Simulation summary

crystal; symmetry; observed; theory; result
BaKP; P-62m; -; r²SCAN+rVV10; volume 32.3 Å³ per atom
wurtzite indium arsenide; -; InAs (wurtzite, P63mc): band gap 0.48 eV (nanostructure, 10 K, polarized photocurrent spectroscopy); HSE; theoretical band gap 0.47 eV